{"formula": "Mo₂NiO₆", "sg": "No. 14", "xc": "r2SCAN+U", "density [g/cm³]": 5.90}
{"formula": "GaMg₂Li", "sg": "No. 225", "xc": "the RPA on formation and cohesion (on PBEsol's orbitals)", "cohesive energy by the RPA [eV per atom]": 1.90, "formation energy by the RPA [eV per atom]": -0.19}
{"formula": "La₂CN₃Cl", "sg": "No. 65", "xc": "PBE", "volume [Å³/atom]": 18.5, "experiment": "volume 18.23 Å³/atom (293 K, diffraction)"}
{"formula": "Ho₂Ba₃O₆", "sg": "No. 63", "xc": "HSE06", "remark": "4f levels left out", "theoretical band gap [eV]": 4.00}
{"formula": "EuSbO₄", "sg": "No. 13", "xc": "PBEsol", "energy to lift an f electron into the empty bands, in the Hubbard-I limit [eV]": 7.8}
{"formula": "CsCd2Se3", "sg": "Cm", "case": "no spin", "xc": "r2SCAN+rVV10", "volume [Å³/atom]": 32.7}
{"formula": "WCoSi", "sg": "Pnma", "xc": "r²SCAN", "shear modulus [GPa]": 134.7, "Young's modulus [GPa]": 348}
{"formula": "SnWO4", "sg": "C2/c", "xc": "r²SCAN", "formation energy [eV/atom]": -1.95, "experiment": "SnWO4 (phase not stated): formation enthalpy -1163 kJ/mol, or -2.009 eV/atom (298 K)"}
{"formula": "Hg₃Tl₂Se₄", "sg": "No. 15", "xc": "r2SCAN+rVV10", "net magnetic moment [μB/atom]": 0.00}
{"formula": "CdTl₂SiS₄", "sg": "No. 121", "xc": "r2SCAN+rVV10", "density [g/cm³]": 5.84, "energy above competing phases [meV/atom]": 14, "cohesive energy [eV/atom]": 3.60}
{"formula": "CuK₃O₄", "sg": "No. 71", "xc": "r²SCAN", "remark": "the magnetic order is undecided", "net magnetic moment [μB/atom]": 0.25}
{"formula": "RbGaS2", "sg": "C2/c", "xc": "PBE", "volume [Å³/atom]": 30.6}